Computed values

DFT (PBEsol) predicts that the (110) surface of chalcopyrite CuInSe2 in I-42d (6.1 Å film) has a VBM depth below vacuum of 5.16 eV. Measurements on CuInSe2 (I-42d) find an ionisation energy of 5.65 eV (single crystal, (011) face, photoelectron spectroscopy).